According to mTASK, zircon-type VLuO$_4$ (space group I4$_1$/amd) has a calculated band gap of 4.05 eV. Experiment gives it a band gap of 3.79 eV (normal-incidence reflectance maximum).